First-principles data

ZnPdZr4 [P4/mmm]
functional: PBEsol
V/N: 19.5 Å³ per atom

InGa3Sb2As2 [Pmm2]
functional: HSE06
V/N: 27.2 Å³ per atom

hafnium disulfide [R-3m], under 0.5 GPa pressure
functional: r2SCAN+D3(BJ)
V/N: 22.3 Å³ per atom

Mg2AgZn3 [R-3m]
functional: BEEF-vdW
V/N: 17.7 Å³ per atom

ZnCdPdSc [F-43m]
functional: mBEEF
V/N: 17.4 Å³ per atom

VZrI6 [P-31m], under 4 GPa pressure
functional: r2SCAN+D3(BJ)
remark: not the ground state
V/N: 31.9 Å³ per atom

marcasite-type nickel diselenide [Pnnm]
functional: PBEsol
V/N: 17.2 Å³ per atom
expt.: NiSe2 (Pa-3): volume = 17.65 Å³/atom (diffraction)

NbRbSe3 [Cmc21], biaxial ε∥ = -1%, (001) plane
functional: HSE06
V/N: 29.5 Å³ per atom

RbO3Br [R3m]
functional: MACE-MPA-0 (machine-learned potential)
remark: doubtful: it relaxed to a cell whose proportions differ from the given one's by over 8%
V/N: 20.5 Å³ per atom

cuprous oxide [Pn-3m], +1.5% uniaxial strain parallel to [111]
functional: PBEsol
V/N: 12.5 Å³ per atom
expt.: unstrained Cu2O (Pn-3m): volume = 12.97 Å³/atom (diffraction)

Al2CuZr [P4/mmm]
functional: LDA
V/N: 15.5 Å³ per atom

TiWC2 [R-3m]
functional: PET-MAD-S 1.6 (machine-learned potential)
V/N: 10.2 Å³ per atom

LaOBr [P4/nmm]
functional: PBEsol+U
V/N: 20.7 Å³ per atom
expt.: volume = 21.31 Å³/atom (diffraction)

Ba4AsSe2F [P2/m]
functional: PET-MAD-S 1.6+D3(BJ) (machine-learned potential)
V/N: 34.0 Å³ per atom

GaAlZnO4 [Imma]
functional: MACE-MPA-0 (machine-learned potential)
V/N: 10.3 Å³ per atom

ZrLaNaO4 [P4/nmm]
functional: PBEsol
V/N: 14.8 Å³ per atom

zinc-blende strontium oxide
functional: rigid-ion Morse (force field)
V/N: 23.2 Å³ per atom
expt.: SrO (Fm-3m): volume = 17.01 Å³/atom (diffraction)

ZnHgMg2Te4 [I-42m]
functional: r2SCAN
V/N: 32.8 Å³ per atom

copper(I) cyanide [R3m]
functional: rVV10
V/N: 16.1 Å³ per atom

barium aluminum niobate [Fm-3m]
functional: HSEsol
V/N: 12.3 Å³ per atom

MgCd4Se5 [I-4m2]
functional: r2SCAN
V/N: 28.3 Å³ per atom

Zr2NbC [Cmcm], biaxial ε∥ = +3%, (010) plane
functional: HSEsol
V/N: 16.8 Å³ per atom

calcium selenate [I41/a]
functional: PET-OMAD-S (machine-learned potential)
V/N: 12.3 Å³ per atom

AlAuTe2 [I-42d]
functional: rev-vdW-DF2
V/N: 30.8 Å³ per atom

lanthanum tantalate [I41/amd]
functional: PBEsol
V/N: 16.3 Å³ per atom
expt.: LaTaO4 (Cmc21): volume = 13.61 Å³/atom (diffraction)

PdPt2Bi2 [R-3m]
functional: SevenNet-0 (machine-learned potential)
V/N: 22.1 Å³ per atom

MgHg5S2Te4 [P3m1]
functional: r2SCAN
V/N: 31.9 Å³ per atom

Al3GaAsP2Sb [Amm2]
functional: r2SCAN
V/N: 23.2 Å³ per atom

In4P3As [Pmm2]
functional: PBEsol
V/N: 26.0 Å³ per atom

La2MgSc [Pmm2]
functional: LDA
V/N: 27.0 Å³ per atom

PtRuW2 [P4/mmm]
functional: LDA
V/N: 14.5 Å³ per atom

W5MnSi2 [P-4m2]
functional: PBEsol
V/N: 14.1 Å³ per atom